{"compound": "(010) CoPt₂Ni₃ surface", "space_group": "Cm, No. 8", "system": "6.6 Å film", "method": "PBEsol", "electron work function [eV]": 4.80}
{"compound": "ZnVAlO₄", "space_group": "Imma, No. 74", "system": "Ti_{V} center, 1 in 4", "method": "r2SCAN", "unit cell dimension a [Å]": 5.771, "unit cell dimension b [Å]": 5.807, "unit cell dimension c [Å]": 8.412, "average bond length at the dopant site (6 nearest neighbors) [Å]": 1.983, "ΔV/V (per-atom volumes) [%]": 0.337}
{"compound": "(010) Ti₃AuAl₂ surface", "space_group": "Cmmm, No. 65", "system": "5.9 Å film", "method": "r2SCAN", "theoretical band gap [eV]": 0.00}
{"compound": "La2Ni3Si2", "space_group": "C2/m", "system": "(001) surface, 11.9 Å film", "method": "r2SCAN+rVV10", "remark": "doubtful: it includes the strain energy of another functional's geometry", "surface energy per unit area [J m-2]": 1.64}
{"compound": "ScZr₅Ru₄", "space_group": "P4/mmm, No. 123", "system": "Na_{Zr} center (site 3 of 3), 1 in 20", "method": "PET-MAD-S 1.6 (machine-learned potential)", "substitutional energy [eV]": 2.66}
{"compound": "KCaCl₃", "space_group": "Cmcm, No. 63", "system": "Bi_{Ca} center, 1 in 6", "method": "DD-r2SCANH", "theoretical gap between the highest occupied and lowest unoccupied levels [eV]": 3.917, "net spin magnetic moment per cell [μ_B]": 1, "maximum local spin moment [μ_B]": 0.464}
{"compound": "Sc₃Ir₃Ge₂Si", "space_group": "P31m, No. 157", "system": "Sc_{Ir}× center, 27-atom cell, from the pure elements", "method": "optB88-vdW", "remark": "doubtful: it includes the strain energy of another functional's geometry", "formation energy E_f [eV]": 0.88}
{"compound": "(101̄0) Zr₃PtPd₂Zn₃ surface", "space_group": "P6̄2m, No. 189", "system": "18.5 Å film", "method": "LDA", "remark": "doubtful: it includes the strain energy of another functional's geometry", "surface energy per unit area [J m-2]": 2.38}
{"compound": "CaBiO₂I", "space_group": "Cmcm, No. 63", "method": "r2SCAN", "unit cell dimension a [Å]": 5.749, "unit cell dimension b [Å]": 13.34, "unit cell dimension c [Å]": 5.667}
{"compound": "WP2", "space_group": "C2/m", "system": "(110) surface, 8.7 Å film", "experiment": "bulk WP2 (Cmc21): band gap 0 eV (a metal, no gap)", "method": "HSE06", "theoretical band gap [eV]": 0.00}
{"compound": "MnCo₅Ge₃", "space_group": "P6₃/mcm, No. 193", "system": "Ni_{Co} center (11-fold site), 1 in 20", "method": "r2SCAN", "remark": "not the ground state", "maximum local spin moment [μ_B]": 3.507}
{"compound": "(100) CsTiSeS₂ surface", "space_group": "P1̄, No. 2", "system": "5.4 Å film", "method": "HSE06", "theoretical lowest direct bandgap [eV]": 2.222}